First-principles data

formula & symmetry & system & observed & functional & remark & maximum zone-center phonon frequency (no LO-TO splitting) [cm⁻¹] \\
\hline
PdAu$_{2}$Zn$_{2}$ & No. 166 & (0001) plane strained biaxially by -1.5%, remaining dimensions unchanged & - & PBEsol & without LO-TO splitting & 205 \\
SrZrAu$_{2}$ & No. 123 & - & - & PBEsol & without LO-TO splitting & 157 \\
Ga4Al3NP6 & R3m & - & - & PET-MAD-S 1.6 (machine-learned potential) & without LO-TO splitting & 616 \\
PbGe4SSe4 & R3m & - & - & PBEsol & without LO-TO splitting & 223 \\
ScRh$_{3}$B$_{2}$ & No. 191 & - & - & PET-OMAD-S (machine-learned potential) & without LO-TO splitting & 643 \\
HgMg3S2Te2 & R3m & - & - & r2SCAN & without LO-TO splitting & 366 \\
IrNiCu & I4mm & at 10 GPa & - & HSE06 & without LO-TO splitting & 285 \\
Mg$_{2}$Mn$_{5}$STe$_{6}$ & No. 160 & keeping the Mg$_{2}$Zn$_{5}$STe$_{6}$ lattice & - & PBEsol & without LO-TO splitting & 368 \\
PtInSi & F-43m & - & - & PET-MAD-S 1.6 (machine-learned potential) & without LO-TO splitting & 195 \\
RbSrSb & No. 129 & - & - & WC & without LO-TO splitting & 139 \\
Z phase (TaCrN) & - & - & - & HSE06 & without LO-TO splitting & 612 \\
VPd & No. 123 & - & - & LDA & without LO-TO splitting & 245 \\
HfO$_{2}$ (hafnium oxide) & No. 137 & applied [001]–[110] shear of +5.4% & unstrained HfO2 (P21/c): highest zone-centre phonon 773 cm⁻¹ (Raman scattering) & r2SCAN & without LO-TO splitting & 679 \\
In$_{3}$Zn & No. 221 & - & - & PBEsol & without LO-TO splitting & 127 \\
SrMoAsO$_{6}$ & No. 149 & - & - & r2SCAN & without LO-TO splitting & 740 \\
ordered K$_{0.5}$Na$_{0.5}$MgBi & No. 99 & - & - & PET-OMat-S (machine-learned potential) & without LO-TO splitting & 237 \\
LaRu$_{2}$Ge$_{2}$ & No. 139 & keeping the LaCo$_{2}$Ge$_{2}$ lattice & - & PET-OMAD-S (machine-learned potential) & without LO-TO splitting & 307 \\
ordered Sn$_{0.2}$Ge$_{0.8}$ & No. 74 & (100) biaxial strain, ε = -1.2% & - & r2SCAN & without LO-TO splitting & 279 \\
HfZrTiS6 & Cm, #8 & +1.2% uniaxial deformation along [010] & - & rVV10 & without LO-TO splitting & 332 \\
InGaS$_{3}$ & No. 36 & -3% uniaxial strain parallel to [100] & - & MACE-MPA-0+D3(BJ) (machine-learned potential) & without LO-TO splitting & 374 \\
Hf$_{3}$NbPd$_{2}$ & No. 99 & - & - & PET-OMat-S (machine-learned potential) & without LO-TO splitting & 195 \\
Sr$_{2}$PdCu & No. 160 & - & - & CHGNet 0.3.0 (machine-learned potential) & without LO-TO splitting & 139 \\
AuCd-type MoPt & - & +1% uniaxial strain parallel to [001] & - & PET-MAD-S 1.6 (machine-learned potential) & without LO-TO splitting & 209 \\
TaNi$_{6}$Zn & No. 187 & - & - & PET-OMat-S (machine-learned potential) & without LO-TO splitting & 277 \\